Calculated properties

We ran DFT-PBEsol on ThGeO4 (space group I41/a) and found that its static relative permittivity is 19.9. When GeSiO4 (space group Cmmm) (+1.2% uniaxial strain along [001]) is calculated with DFT-PBEsol, the static relative permittivity is 12.2. When wurtzite AlN (space group P6_3mc) (-2% biaxial strain in the (0001) plane) is calculated with DFT-PBEsol, the static relative permittivity is 8.3. In the lab, unstrained AlN (hexagonal, P63mc) shows a static permittivity of 8.5. We ran DFT-PBE on Ca4PdO6 (space group R-3c) and found that its static relative permittivity is 18.9. We ran DFT-PBE on Li2SnF6 (space group P-31m) and found that its static relative permittivity is 7.5. We ran DFT-PBEsol on fluorite CdF2 (space group Fm-3m) (-4.5% uniaxial strain along [110], other dimensions held) and found that its static relative permittivity is 7.1. When unstrained CdF2 (Fm-3m) is measured, the static permittivity is 8.33 (300 K, at 0.1-10 MHz). We ran DFT (LDA) on ordered ZnS0.5Se0.5 (space group P3m1) (+1.5% biaxial strain in the (0001) plane) and found that its static relative permittivity is 9.5. We ran DFT-PBEsol on marcasite-type OsP2 (+1% uniaxial strain along [100]) (remark: doubtful) and found that its static relative permittivity is 30.2. When ordered Sc0.4Ga0.2Al0.4N (space group R-3m) is calculated with DFT-PBEsol, the static relative permittivity is 38.8. We ran DFT-PBEsol on BeCd2S2Se (space group Imm2) and found that its static relative permittivity is 9.7. When tetragonal TiPbO3 (space group P4mm) (-1.5% uniaxial strain along [001]) is calculated with DFT-PBE, the static relative permittivity is 35.0. Measurements on unstrained TiPbO3 (tetragonal perovskite, P4mm) find a static permittivity of 200 (298 K). We ran DFT (r2SCAN) on GaP (space group R-3m) and found that its static relative permittivity is 12.2. When GaP (zincblende, F-43m) is measured, the static permittivity is 11.1 (300 K). We ran r²SCAN+D3(BJ) on orthorhombic tridymite (SiO2) (space group C222_1) (+4.5% uniaxial strain along [010]) and found that its static relative permittivity is 3.9. Experiment gives unstrained SiO2 (amorphous, fused quartz) a static permittivity of 3.9 (at 1 MHz). When matlockite-type BaFCl (space group P4/nmm) (+1.6% biaxial strain in the (001) plane) is calculated with DFT-PBE, the static relative permittivity is 10.8. When Zn2MgTe3 (space group P3m1) is calculated with DFT-PBEsol, the static relative permittivity is 10.5. When SnTiBa2O6 (space group Fm-3m) is calculated with DFT-PBE, the static relative permittivity is 36.5. We ran DFT-PBE on fluorite-type BaF2 and found that its static relative permittivity is 8.3. Experimentally, it has a static permittivity of 7.33 (fluorite). We ran DFT-PBE on CdZn2S3 (space group P3m1) (-1.2% biaxial strain in the (0001) plane) and found that its static relative permittivity is 9.7. When AlYN2 (space group P3m1) is calculated with DFT-PBE, the static relative permittivity is 12.4. We ran DFT-PBEsol on CaZn3O4 (space group P3m1) (remark: doubtful) and found that its static relative permittivity is 9.7. When GaB2N3 (space group Imm2) (+1.6% biaxial strain in the (001) plane) is calculated with DFT-PBEsol, the static relative permittivity is 9.5. When InSc4YN6 (space group Cm) (+2.4% shear strain between [010] and [001]) is calculated with DFT-PBEsol (remark: doubtful), the static relative permittivity is 57.3. When LuTaO4 (space group I41/amd) is calculated with DFT-PBEsol, the static relative permittivity is 15.7. As measured, LuTaO4 (M'-type fergusonite, P2/a, P2/c) has a static permittivity of 16.2 (ceramic, 300 K, infrared reflectivity fit). We ran DFT-PBE on Ag2K2GeSe4 (space group Fddd) (remark: doubtful) and found that its static relative permittivity is 13.2.